At the DD-PBE0 level, melilite-type Sr2ZnGe2OS6 shows a calculated bandgap of 4.12 eV. Experiment gives Sr2ZnGe2OS6 (P-421m) a band gap of 3.0 eV (tetragonal).

At the HISS level, the (001) face of pyrite-type GeN2 (slab thickness = 9.4 Å) shows a calculated bandgap of 2.92 eV.

According to HSE03, the (100) surface of V3PtN (C2/m) (13.2 Å film) has a calculated bandgap of 0.00 eV.

At the DFT-LDA level, gallium(II) sulfide (Pnnm) shows a calculated bandgap of 1.66 eV. When GaS (layered hexagonal, P63/mmc) is measured, the band gap is 2.52 eV (photoconductivity spectroscopy).